{"formula": "tantalum diphosphide (TaP₂)", "sg": "I4/mmm, #139", "xc": "PET-OMAD-S (machine-learned potential)", "formation energy [eV/atom]": -0.6}
{"formula": "ZrSnO4", "sg": "P21/c", "xc": "DFT (r2SCAN)", "remark": "doubtful", "formation energy [eV/atom]": -2.8}
{"formula": "As₂Ga₃InSb₂", "sg": "Pm, #6", "xc": "DFT (PBE)", "remark": "doubtful: it includes the strain energy of another functional's geometry", "formation energy [eV/atom]": -0.2}
{"formula": "Cd3ZnTeSSe2", "sg": "Pm", "case": "3 + 3 superlattice", "xc": "DFT (PBEsol)", "remark": "doubtful: the cells may differ in a second way, such as a distortion that only some of them made, so their differences needn't come from the stated change", "formation energy [eV/atom]": -0.5}
{"formula": "Mg6SSe5", "sg": "Cm", "xc": "DFT (PBEsol)", "formation energy [eV/atom]": -1.3}
{"formula": "As₂GaSc", "sg": "R3m, #160", "xc": "PET-OMAD-S+D3(BJ) (machine-learned potential)", "formation energy [eV/atom]": -0.4}
{"formula": "C₂Ge₄Si₄SnZr", "sg": "Pmm2, #25", "case": "(2,2) superlattice", "xc": "DFT (PBEsol)", "formation energy [eV/atom]": 0.2}
{"formula": "LiCuClBr", "sg": "Pm", "case": "2 + 2 superlattice", "xc": "DFT (PBEsol)", "formation energy [eV/atom]": -1.1}
{"formula": "CoCu", "sg": "P4/mmm, #123", "case": "(1,1) superlattice", "xc": "PET-OMat-S (machine-learned potential)", "formation energy [eV/atom]": 0.2}
{"formula": "orthorhombic platinum monogermanide", "xc": "revPBE", "remark": "doubtful: it includes the strain energy of another functional's geometry", "formation energy [eV/atom]": -0.5, "observed": "formation enthalpy -90.79 kJ/mol (direct synthesis calorimetry)"}
{"formula": "cubic LaAlO3", "sg": "Pm-3m", "xc": "DFT (r2SCAN)", "formation energy [eV/atom]": -3.7, "observed": "LaAlO3 (perovskite, R-3c): formation enthalpy -1801.6 kJ/mol (298 K)"}
{"formula": "GeSSe", "case": "sheet", "xc": "PBE+D3(BJ)", "formation energy [eV/atom]": -0.1}
{"formula": "CoNiSSe", "sg": "P3m1, #156", "case": "(3,3) superlattice", "xc": "MACE-MPA-0 (machine-learned potential)", "formation energy [eV/atom]": -0.2}
{"formula": "KNaNbO₆Ta", "sg": "R3, #146", "case": "(2,2) superlattice", "xc": "DFT (PBE)", "formation energy [eV/atom]": -2.6}
{"formula": "AuNaO", "sg": "Cmme, #67", "xc": "SevenNet-l3i5 (machine-learned potential)", "formation energy [eV/atom]": -0.8}
{"formula": "Bi₂GeSeTe₃", "case": "sheet", "xc": "rVV10", "formation energy [eV/atom]": -0.1}